Simulation summary

formula & symmetry & case & experimental value & method & remark & calculated band gap [eV] \\
\hline
Zn7S4Se3 & R3m & R3m order with 43% unlike pairs & - & mBJ & - & 2.9 \\
tetragonal GeO$_{2}$ & - & - & band gap 4.6 eV (rutile, single crystal, spectroscopic ellipsometry) & DFT-HSE06 & - & 3.1 \\
beta-Si$_{3}$N$_{4}$ & P6$_{3}$/m & at 7.5 GPa & Si3N4 (amorphous) at ambient pressure: band gap 5.0 eV (approximate value) & DFT-r2SCAN & - & 5.1 \\
anatase TiO$_{2}$ & - & +2% uniaxial strain parallel to [110] & unstrained TiO2 (I41/amd): band gap 3.4 eV & GFN1-xTB (tight binding) & - & 1.7 \\
Si$_{5}$C$_{3}$Ge$_{2}$ & Imm2 & at 1.5 GPa & - & DFT-PBE & - & 0.0 \\
sodium silver iodide (Na$_{2}$AgI$_{3}$) & P-3m1 & - & - & DFT-r2SCAN & - & 3.1 \\
K2Sn2CS & P3m1 & +4.5% shear strain between [1-100] and [0001] & - & DFT-PBEsol & - & 0.0 \\
Sn2HfS6 & P-3m1 & - & - & r2SCAN+D3(BJ) & - & 1.5 \\
Cu2GaScO4 & P-3m1 & - & - & SCAN & - & 1.3 \\
VCl2Br2 & Cm & at 3 GPa & - & PBE+D3(BJ) & doubtful: the gap is so narrow that the bands may be crossed or inverted & 0.1 \\
cubic TiSrO$_{3}$ & - & relaxed from Pm-3m & band gap 3.18 eV (cubic perovskite) & DFT-PBE & - & 1.9 \\
LiLaTi2O6 & I-42m & - & - & DFT-r2SCAN & - & 2.5 \\
indium gallium arsenide (In$_{2}$GaAs$_{3}$) & Cc & - & - & HSEsol & - & 0.3 \\
Sr3HfTi2O9 & Cmmm & - & - & DFT-PBE & - & 2.2 \\
lead hafnium titanium oxide (Pb$_{3}$HfTi$_{2}$O$_{9}$) & Cmmm & - & - & DFT-PBE & - & 2.1 \\
B$_{2}$AsSb & R3m & +1% uniaxial strain parallel to [0001] & - & DFT-PBE & - & 0.8 \\
KBiHf2O6 & Pmm2 & -1.5% uniaxial strain along [010] & - & HSE06@PBE & - & 4.9 \\
Ga$_{2}$InBN$_{4}$ & P3m1 & - & - & GW (G0W0@PBEsol) & - & 1.8 \\
Sc$_{2}$GeSiO$_{7}$ & Cm & with the lattice vectors of In$_{2}$GeSiO$_{7}$ & - & DFT-PBEsol & - & 4.3 \\
sodium lithium chromium fluoride (NaLiCr$_{2}$F$_{8}$) & Immm & under biaxial strain of +2.4% in the (100) plane & - & revPBE & - & 1.6 \\
Ga6AlN7 & C2/m & - & - & HSEsol & - & 1.9 \\
C16 NiZr$_{2}$ & - & under biaxial strain of +3% in the (100) plane & unstrained NiZr2 (I4/mcm): band gap 0 eV (a metal, no gap) & BLYP & - & 0.0 \\
ruthenium cobalt nickel silicide (RuCo$_{2}$NiSi$_{8}$) & Cmmm & at 7.5 GPa & - & DFT-PBE & - & 0.0 \\
calcium gold arsenide (Ca$_{2}$AuAs) & Fm-3m & under biaxial strain of -1.5% in the (110) plane & - & DFT-HSE06 & - & 0.3 \\
B1 PbS & - & - & band gap 0.42 eV (NaCl type) & GW (G0W0@PBE) & - & 0.9 \\
calcium cadmium zinc selenide (CaCdZnSe$_{3}$) & P3m1 & - & - & GW (G0W0@PBEsol) & - & 1.7 \\
Au-Ag-Hg compound AuAgHg$_{2}$ & Pmm2 & -2.25% (001) biaxial strain, out-of-plane dimension fixed & - & DFT-PBEsol & - & 0.0 \\
BiScSe$_{2}$Te & R3m & - & - & optB88-vdW & - & 0.9 \\
ZrGeO$_{4}$ & I-4m2 & - & - & GW (G0W0@PBE) & - & 4.8 \\
YLuO3 & P3m1 & - & - & MS2 & - & 4.5 \\
scandium indium bismuth oxide (ScInBi$_{2}$O$_{6}$) & R3 & - & - & DFT (LDA) & - & 2.9 \\
GeSi2N4 & Imma & +2.25% shear strain between [010] and [001] & - & DFT-PBEsol & - & 1.8 \\